Calculated properties

- Ru6PtNi2 (space group P-3m1), at 3 GPa: DFT-HSE06 mean density of states in a window of roughly ±0.2 eV centred on EF 0.848 states/eV per atom
- Ta2Si (space group I4/mcm), +1.6% uniaxial strain along [100]: DFT-PBEsol mean density of states in a window of roughly ±0.2 eV centred on EF 0.558 states/eV per atom, E_strained − E_unstrained 2.841 meV atom⁻¹, uniaxial stress (+ tensile, − compressive) 3.744 GPa
- rhombohedral BaHgZn2 (space group R3m, no. 160), in the BaMgZn2 lattice: OFR2 mean density of states in a window of roughly ±0.2 eV centred on EF 0.773 states/eV per atom, ⟨vF⟩ 4.552 10⁵ m/s
- Al (space group Fm-3m), +3.38% shear strain between [001] and [110]: mTASK mean density of states in a window of roughly ±0.2 eV centred on EF 0.286 states/eV per atom, ⟨vF⟩ 17.02 10⁵ m/s
- tetragonal TiNb2CoCu6 (space group P4mm, no. 99): DFT-r2SCAN mean density of states in a window of roughly ±0.2 eV centred on EF 0.760 states/eV per atom
- Cr2Ir (space group Fd-3m): TM mean density of states in a window of roughly ±0.2 eV centred on EF 0.734 states/eV per atom
- MoRu6Co (space group Cmm2): DFT-PBEsol mean density of states in a window of roughly ±0.2 eV centred on EF 0.951 states/eV per atom
- cubic tetramanganese nitride (Mn4N) (space group Pm-3m, no. 221), +0.8% uniaxial deformation along [111]: DFT-r2SCAN mean density of states in a window of roughly ±0.2 eV centred on EF 0.847 states/eV per atom, DOS spin polarization near EF -64.96 %, largest atomic spin magnetic moment 3.972 Bohr magnetons [measured: unstrained Mn4N (perovskite type, Pm-3m): ordered moment 0.9 μB (for Mn, Mn(f) site, antiparallel to Mn(e))]
- hexagonal Mg4IrPtAl2 (space group P-6m2, no. 187), 4 GPa: DFT-PBEsol mean density of states in a window of roughly ±0.2 eV centred on EF 0.441 states/eV per atom
- 2H-NbS2 (space group P63/mmc): rev-vdW-DF2 mean density of states in a window of roughly ±0.2 eV centred on EF 0.917 states/eV per atom
- orthorhombic KNp2Te6 (space group Immm, no. 71), +3% (001) biaxial strain: r2SCAN+SOC mean density of states in a window of roughly ±0.2 eV centred on EF 0.599 states/eV per atom, magnitude of the largest atomic orbital magnetic moment 1.487 Bohr magnetons
- monoclinic Ti4Te5S (space group C2/m, no. 12), in the Zr4Te5S lattice: BEEF-vdW mean density of states in a window of roughly ±0.2 eV centred on EF 0.621 states/eV per atom
- tetragonal Sc4RuCo (space group I422, no. 97), 4 GPa: HSEsol mean density of states in a window of roughly ±0.2 eV centred on EF 0.659 states/eV per atom, Hill shear modulus 20.98 GPa, aggregate Young's modulus Y (VRH) 59.39 GPa, elastic stiffness c11 185.2 GPa, elastic stiffness c12 113.9 GPa, elastic stiffness c13 58.31 GPa
- tetragonal Zr5Ru4In (space group P4/mmm, no. 123), +2.4% uniaxial deformation along [100]: DFT (LDA) (remark: doubtful) mean density of states in a window of roughly ±0.2 eV centred on EF 0.404 states/eV per atom
- CaMn2Sb2 (space group P-3m1): WC (remark: not the ground state) mean density of states in a window of roughly ±0.2 eV centred on EF 1.033 states/eV per atom, DOS spin polarization near EF -33.82 %, largest atomic spin magnetic moment 2.839 Bohr magnetons [measured: ordered moment 3.38 μB (for Mn, by neutron diffraction, on a powder, where another study found 2.8 μB)]
- trigonal Hf2PtS4Te2 (space group P3m1, no. 156), in the Hf2ZrS4Te2 lattice: vdW-DF-C09 mean density of states in a window of roughly ±0.2 eV centred on EF 0.167 states/eV per atom
- NpAu2Si2 (space group I4/mmm): DFT (LDA) mean density of states in a window of roughly ±0.2 eV centred on EF 2.044 states/eV per atom, DOS spin polarization near EF 87.23 %, largest atomic spin magnetic moment 3.605 Bohr magnetons
- hexagonal Zr2SiC (space group P63/mmc, no. 194): DFT-PBEsol mean density of states in a window of roughly ±0.2 eV centred on EF 0.348 states/eV per atom
- PtGa (space group R-3m): DFT-HSE06 mean density of states in a window of roughly ±0.2 eV centred on EF 0.278 states/eV per atom, ⟨vF⟩ 10.81 10⁵ m/s
- tetragonal V2MoSi2 (space group P4/mbm, no. 127): PBEsol+SOC mean density of states in a window of roughly ±0.2 eV centred on EF 0.879 states/eV per atom
- tetragonal CuNiO2 (space group I4122, no. 98), +1% (100) biaxial strain: HISS mean density of states in a window of roughly ±0.2 eV centred on EF 0.350 states/eV per atom, E_strained − E_unstrained 1.106 meV atom⁻¹, mean in-plane stress (negative in compression) 2.103 GPa
- orthorhombic Nb2TiN3 (space group Immm, no. 71), +1.5% (100) biaxial strain: DFT-r2SCAN mean density of states in a window of roughly ±0.2 eV centred on EF 0.420 states/eV per atom, E_strained − E_unstrained 7.981 meV atom⁻¹, mean in-plane stress (negative in compression) 8.022 GPa
- monoclinic Ni3In2Te2 (space group C2/m, no. 12): DFT (LDA) mean density of states in a window of roughly ±0.2 eV centred on EF 0.483 states/eV per atom
- orthorhombic La3Li2Sn2 (space group Immm, no. 71), +1.2% (001) biaxial strain: AM05 mean density of states in a window of roughly ±0.2 eV centred on EF 0.997 states/eV per atom
- CrHfPt6 (space group P4/mmm): PBEsol+SOC mean density of states in a window of roughly ±0.2 eV centred on EF 0.955 states/eV per atom, largest atomic spin magnetic moment 2.892 Bohr magnetons, magnitude of the largest atomic orbital magnetic moment 0.138 Bohr magnetons
- hexagonal GdRhGa (space group P-62m, no. 189): DFT-r2SCAN mean density of states in a window of roughly ±0.2 eV centred on EF 0.632 states/eV per atom, DOS spin polarization near EF 6.07 %, largest atomic spin magnetic moment 6.844 Bohr magnetons
- tetragonal triniobium aluminide (Nb3Al) (space group P4/mmm, no. 123): DFT-PBEsol mean density of states in a window of roughly ±0.2 eV centred on EF 0.673 states/eV per atom
- cubic CaCoZn3 (space group Pm-3m, no. 221), 15 GPa: mBEEF mean density of states in a window of roughly ±0.2 eV centred on EF 0.357 states/eV per atom
- orthorhombic WNb2Pt (space group Amm2, no. 38), in the WMo2Pt lattice: DFT-r2SCAN (remark: doubtful: a control may not isolate what it is meant to, or may not be quite as described) mean density of states in a window of roughly ±0.2 eV centred on EF 0.804 states/eV per atom
- monoclinic ZrTa2Mo2C5 (space group C2/m, no. 12), +3% (100) biaxial strain: DFT-r2SCAN mean density of states in a window of roughly ±0.2 eV centred on EF 0.225 states/eV per atom, E_strained − E_unstrained 35.38 meV atom⁻¹, mean in-plane stress (negative in compression) 15.81 GPa
- MgRuAl (space group Amm2), on the lattice of MgRuGa: HISS mean density of states in a window of roughly ±0.2 eV centred on EF 0.261 states/eV per atom
- cubic vanadium metal (V) (space group Pm-3n, no. 223): DFT-r2SCAN mean density of states in a window of roughly ±0.2 eV centred on EF 1.146 states/eV per atom